revPBE run on In2Li in P-3m1, no. 164 (remark: doubtful: the k-mesh, or the interpolation on it, may be too coarse) finished: density of states within about 0.2 eV of the Fermi energy = 0.307 states/eV per atom, average v_F = 9.361 10⁵ m/s
GGA-PBEsol run on ZnSc3 in Pm-3m, no. 221 finished: second-order elastic constant C44 = 43.86 GPa, Hill-averaged Poisson ratio = 0.254, polycrystalline longitudinal sound velocity = 5.298 km/s, shear sound speed (polycrystalline) = 3.041 km/s, Debye temperature (elastic) = 368.2 K
GGA-PBE run on zinc-blende InAs in F-43m, -0.8% biaxial strain in the (001) plane finished: ρ_calc = 5.354 g/cc, average nearest-neighbor distance = 2.674 angstrom, minimum first-shell coordination distance d_min of As = 2.674 angstrom, maximum first-shell As–neighbour separation r_max = 2.674 angstrom, strain component in the direction normal to (001) = 0.853 %; vs experimental value: unstrained InAs (F-43m): density 5.67 g/cm³
GGA-PBEsol run on cubic SnBaO3 in Pm-3m, no. 221 finished: formation enthalpy = -2.30 eV/atom
r²SCAN run on ScInGa2O6 in R3, on the lattice of ScAl2InO6 (remark: doubtful) finished: hole eff. mass (directional harmonic avg.) = 2.610 m_0
PBE+D3(BJ) run on SiCO4 in Cmmm, no. 65 finished: lowest zone-centre optic mode frequency (negative when imaginary) = -719.1 1/cm
HSE06@PBE run on LaH2F in P6/mmm, no. 191, uniaxial [11-20] strain of +2% finished: calculated energy gap = 3.09 eV
HSE06 run on Mn2CaTe3 in P-3m1, no. 164 (remark: not the ground state) finished: max. atomic spin moment m_s = 4.485 μB
rigid-ion Morse (force field) run on cuprite (Cu2O), uniaxial [001] strain of +1.5% finished: lowest zone-centre optic mode frequency (negative when imaginary) = -36.90 1/cm
PBE+D3 run on ordered Ga0.5Al0.5As0.5Sb0.5 in R3m, no. 160 finished: calculated energy gap = 0.42 eV
GGA-PBEsol run on Mo2W2Nb in Fmm2, no. 42, (001) biaxial strain, ε = -0.75% finished: maximum first-shell W–neighbour separation r_max = 3.212 angstrom, strain component in the direction normal to (001) = 0.695 %
PW91 run on ordered Ge1.5Si1.5C in P3m1, no. 156 (remark: doubtful: it includes the strain energy of another functional's geometry) finished: formation enthalpy = 0.99 eV/atom
MACE-MPA-0 (machine-learned potential) run on Co4Nb3Ti in P4/mmm, no. 123, (001) biaxial strain, ε = +2% (remark: doubtful: it relaxed to a cell whose proportions differ from the given one's by over 8%) finished: average volume per atom = 14.4 Å3/atom
LDA run on ZnPtMg in Imma, no. 74 finished: density of states within about 0.2 eV of the Fermi energy = 0.309 states/eV per atom
GGA-PBEsol run on ZnSiO3 in Imm2, no. 44, (100) biaxial strain, ε = -1.2% finished: maximum first-shell O–neighbour separation r_max = 2.021 angstrom, strain component in the direction normal to (100) = 0.636 %
HSE06@PBE run on Bi2Te3, two-dimensional crystal finished: calculated minimum direct band gap = 1.782 eV
PBE+D3(BJ) run on SnTa4Se10 in R3m, no. 160, (0001) biaxial strain, ε = -1.2% finished: strain component in the direction normal to (0001) = 0.743 %
WC run on Sn3MoS8 in R-3m, no. 166 (remark: not the ground state) finished: calculated energy gap = 0.00 eV
r²SCAN run on Rb12IClBr10 in C2/m, no. 12, at 1.5 GPa finished: average volume per atom = 33.0 Å3/atom
SCAN run on Ta2Sb in P63/mmc finished: average volume per atom = 18.6 Å3/atom
PW91 run on ordered WS1.5Se0.5, two-dimensional crystal finished: calculated minimum direct band gap = 1.901 eV
r²SCAN run on Ti6GaAl5 in C2/m finished: density of states within about 0.4 eV of the Fermi energy = 0.763 states/eV per atom
HSE06 run on Sc2GaAlO6 in P-6m2, -1.6% uniaxial strain along [0001] finished: calculated minimum direct band gap = 5.283 eV
GGA-PBE run on alpha-NaVO3 in C2/c, +2% biaxial strain in the (001) plane, other dimensions held finished: calculated energy gap = 3.14 eV; vs experimental value: unstrained NaVO3 (C2/c): band gap 3.1 eV (powder, 295 K, diffuse reflectance)
WC run on rock-salt HfN, (001) biaxial strain, ε = +1.5% finished: calculated energy gap = 0.00 eV; vs experimental value: unstrained HfN (Fm-3m): band gap 0 eV (a metal, no gap)
GW (G₀W₀@LDA) run on PbS in P63/mmc, no. 194 finished: calculated minimum direct band gap = 2.135 eV; vs experimental value: PbS (rocksalt, Fm-3m): smallest direct gap 0.41 eV (300 K, direct)
GGA-PBEsol run on MnPd2 in Pnma, -1% biaxial strain in the (001) plane finished: magnetic moment = 0.00 Bohr magnetons per atom
LDA run on ordered In0.5Al1.5O3 in R32, no. 155, ordered, space group R3, 38% unlike pairs finished: hole eff. mass (directional harmonic avg.) = 1.880 m_0
r²SCAN run on ZrHfCN in P4/mmm, no. 123 finished: density of states within about 0.2 eV of the Fermi energy = 0.222 states/eV per atom, average v_F = 9.035 10⁵ m/s, Hill-averaged shear modulus G_H = 195.8 GPa, Young's modulus (Voigt–Reuss–Hill average) = 468.4 GPa, second-order elastic constant C11 = 508.7 GPa, second-order elastic constant C12 = 147.4 GPa
vdW-DF run on C49 HfSi2 finished: formation enthalpy = -0.40 eV/atom
PET-OMat-S+D3(BJ) (machine-learned potential) run on PbGeP2 in P3m1, no. 156 (remark: without LO-TO splitting) finished: highest-frequency Γ mode without LO–TO splitting = 403 1/cm
GGA-PBE run on rock-salt MgSe finished: calculated minimum direct band gap = 2.609 eV; vs experimental value: MgSe (zinc blende, F-43m): band gap 4.05 eV (300 K)